Calculated properties

formula, symmetry, case, functional, remark, highest zone-center phonon [cm⁻¹], observed
Al2BiP, I-42d, -, PET-OMat-S (machine-learned potential), without LO-TO splitting, 399, -
BiIr2SbTi2, P-4m2, -, r2SCAN, without LO-TO splitting, 269, -
zinc-blende boron arsenide, -, at a pressure of 6 GPa, r2SCAN+D4, without LO-TO splitting, 732, "BAs (zinc blende, F-43m) at ambient pressure: highest zone-centre phonon 698 cm⁻¹ (single crystal, 294 K, Raman spectroscopy)"
lead metastannate, Pnma, -, PBEsol, without LO-TO splitting, 702, -
Cl6RbSbZn, P312, -, PET-OMAD-S+D3(BJ) (machine-learned potential), without LO-TO splitting, 258, -
ordered Mg0.5Hg0.5Te, Pmn21, at a pressure of 1 GPa, r2SCAN, without LO-TO splitting, 272, -
L12 Ag3Au, -, -, PET-MAD-S 1.6 (machine-learned potential), without LO-TO splitting, 152, -
AcCuTeO6, P312, -, r2SCAN, without LO-TO splitting, 709, -
Sc2GaAl2N5, R3m, -, PBEsol, without LO-TO splitting, 730, -
quartz-type germania, -, (0001) in-plane biaxial strain of +1.5%, SG4, without LO-TO splitting, 911, unstrained GeO2 (P3121): highest zone-centre phonon 960 cm⁻¹ (Raman)
magnesium silicon nitride, R3m, -, PBEsol, without LO-TO splitting, 1045, "MgSiN2 (wurtzite-derived orthorhombic, Pna21): highest zone-centre phonon 1026 cm⁻¹ (powder, Raman)"
YGa4AlN6, P3m1, -, r2SCAN+D3(BJ), without LO-TO splitting, 789, -
AgInTi, P63/mmc, -, PBEsol, without LO-TO splitting, 197, -
Ni3In2Sb, P6/mmm, -, MACE-MPA-0 (machine-learned potential), without LO-TO splitting, 215, -
K3SeTaTe3, R3m, -, r2SCAN, without LO-TO splitting, 282, -
Co4Ga6NiPt, I4/mmm, at a pressure of 5 GPa, PET-OMat-S (machine-learned potential), without LO-TO splitting, 285, -